According to HSE06, orthorhombic CaBi2Ta2O9 has a calculated band gap of 4.28 eV.
According to r2SCAN, Ba4TiSn3Si12O36 (P312) has a r2SCAN high-frequency relative permittivity of 2.84.
According to r²SCAN0, Ba2O(SO4) (C2/m) has a clamped-ion dielectric permittivity ε(∞) of 2.71, a minimum optical phonon frequency at q = 0 of 47 1/cm and a highest optical phonon frequency for q → 0 including the nonanalytic term of 1250 1/cm.
According to HSE06, on the structure from r²SCAN+U, Mg2MnF6 (P42/mnm) has a clamped-ion dielectric permittivity ε(∞) of 2.04.
According to r²SCAN+rVV10, Pb2B2O5 (P1) (remark: without LO-TO splitting) has a highest optical phonon frequency at Γ of 1346 1/cm.
At the r²SCAN with the coupling to phonons level, Nb4GaGeC2 (P-6m2) shows a Sommerfeld coefficient γ (r2SCAN, SOC-corrected where applicable) of 8.84 mJ/(mol K²).
At the a learned potential, harmonic, on a structure that the potential relaxed and DFT didn't level, DySnO3Cl (C2/m) shows a MLIP-predicted lowest ω_opt(Γ) (< 0 if imaginary) of 78 1/cm, a highest zone-centre mode wavenumber from an ML force field neglecting LO/TO splitting of 738 1/cm, a minimum phonon frequency over cell-doubling q-points with a machine-learned interatomic potential (negative values denote imaginary frequencies) of 29 1/cm, a largest imaginary phonon frequency from a machine-learning potential (given as negative, 0 if none) of 0 1/cm, a highest phonon frequency from a machine-learned interatomic potential of 747 1/cm and a mean phonon frequency ⟨ω⟩ (MLIP) of 313 1/cm.
According to r2SCAN, Zr3B4 (Immm) (remark: the magnetic order is undecided) has a net spin moment of 0.03 μB per atom.
According to HSE06, NaBaSbSe3 (P21/c) has a calculated band gap of 2.26 eV.
According to r²SCAN with the coupling to phonons, Pd2AgAl intermetallic (P4/mmm) has an electronic heat capacity coefficient γel (r2SCAN functional) of 3.15 mJ/(mol K²).
According to linear response in r²SCAN, YPd2In intermetallic (Fm-3m) has a λep (r2SCAN) of 0.62.
At the HSE06+D3 level, Cs2GeTe4 (Pnma) (remark: with a line 83% as strong at 170 cm⁻¹) shows a frequency of the highest-intensity Raman-active mode at the HSE06 level of 131 1/cm.
At the r²SCAN+U level, Li4Ni3Ti3Sb2O16 (C2) shows a calculated minimum direct energy gap of 2.42 eV and a calculated band gap with SOC of 2.42 eV.
According to HSE06, NiGeO4 (I41md) (temperature: 300) (remark: metallic, and in good metals electrons carry most of the heat; the lattice part leaves out scattering by electrons, so may be too high) has a phonon thermal conductivity along c at room temperature from Boltzmann transport calculations with the HSE06 hybrid functional of 48.39 W/m·K.
At the r2SCAN level, a (101) slab of titanium iridium germanide TiIrGe (Pnma) shows an electron work function of 4.25 eV.
At the r²SCAN with independent particles and HSE06's gap, at 589 nm level, the strontium yttrium niobium oxide Sr2YNbO6 (P21/c) shows a birefringence at 589 nm (if below the direct band gap) of 0.010 and a real part of the refractive index at 589 nm (provided the direct gap exceeds the photon energy) of 2.05.
At the HSE06 level, Ca3Ga2Ge2SiO12 (I41/acd) shows a calculated band gap of 5.30 eV.
At the optB86b-vdW level, TaGa2 intermetallic (Cmmm) shows a formation energy of -0.13 eV per atom.
According to r²SCAN+rVV10, AgHgAsS3 (Cc) has a net spin moment of 0.00 μB per atom.
At the r²SCAN, with independent particles level, Y6MnBi2 (P-62m) shows an Im(ñ) of the film at 193 nm of 1.98 and a Re(ñ) of the film at 193 nm of 1.38.
At the r2SCAN level, ZrV2O6 (Cm) shows a ρ_calc of 4.73 g/cc, a ΔE vs. competing phases of 74 meV/atom and a cohesion energy of 6.50 eV per atom.
According to r2SCAN, the copper chromium vanadium sulfide CuCrVS4 (Imma) has a ρ_calc of 4.09 g/cc, a ΔE vs. competing phases of 3 meV/atom, a cohesion energy of 4.35 eV per atom and a DOS(EF) of 0.33 per eV per atom.
According to HSE06, scheelite-type RbTcO4 (I41/a) has a calculated band gap of 4.93 eV.
At the r2SCAN level, the tantalum niobium rhenium boride TaNbReB4 (Imm2) shows a cell volume per atom of 10.1 A^3/atom.
According to HSE06, ordered Mg0.25Zn0.75O (Pmn21) has a net spin moment of 0.00 μB per atom.
At the r2SCAN level, Sc6FeAl2 intermetallic (Fm-3m) shows a formation energy of -0.07 eV per atom.
At the r²SCAN, static, by perturbation theory level, benitoite-type BaTiSi3O9 shows a maximum static SHG coefficient for parallel polarizations of 0.92 pm/V and a static Kurtz–Perry effective NLO coefficient dKP of 0.63 pm/V.
According to r²SCAN+rVV10, Y2GeAs (Cmcm) has a photon-energy span of the hyperbolic band of 0.00 eV, a C*ab of 6, a lightness L* of 68, a CIELAB red–green component of -5, a yellowness (b*) of -4 and a smallest principal value of ħω_p of 2.26 eV.
According to r²SCAN+rVV10, chalcopyrite AgInS2 has an aa component of the lattice thermal conductivity tensor at room temperature (BTE with r2SCAN force constants) of 0.69 W/m·K, a b-axis κl at room temperature obtained by solving the BTE with the r²SCAN functional of 0.69 W/m·K, a phonon thermal conductivity along the c axis at room temperature from r2SCAN Boltzmann transport calculations of 0.72 W/m·K, a cutoff MFP giving half of the total lattice thermal conductivity at room temperature by the BTE with the r2SCAN meta-GGA of 5.7 nm, a directionally averaged lattice thermal conductivity κl at room temperature for a monoisotopic composition (Peierls–Boltzmann equation, r2SCAN) of 0.71 W/m·K and a four-phonon contribution to the total scattering rate of heat-carrying phonons at room temperature (BTE, r2SCAN) of 42.0 %.
At the r2SCAN level, the niobium copper silicide Nb5Cu4Si4 (I4/m) shows a cell volume per atom of 14.3 A^3/atom. As measured, it has a volume of 14.38 Å³/atom (diffraction).
According to r2SCAN, Li3Ca2SbO6 (C2/m) has a formation energy of -2.40 eV per atom.
At the r²SCAN+rVV10, with independent particles level, AsTeSe3 (P21/m) shows an Im(ñ) of the film at 193 nm of 1.22 and a Re(ñ) of the film at 193 nm of 1.06.